DFT results

With DFT (PBE), we obtain for ScAlN2 [P-4m2] (on the lattice of GaAlN2) a calculated band gap of 1.93 eV. With GW (G0W0@PBE), we obtain for rock-salt BaSe [Fm3̄m] (-1% equibiaxial strain in (001)) a calculated band gap of 3.04 eV. Experiment gives unstrained BaSe (Fm-3m) a band gap of 3.58 eV.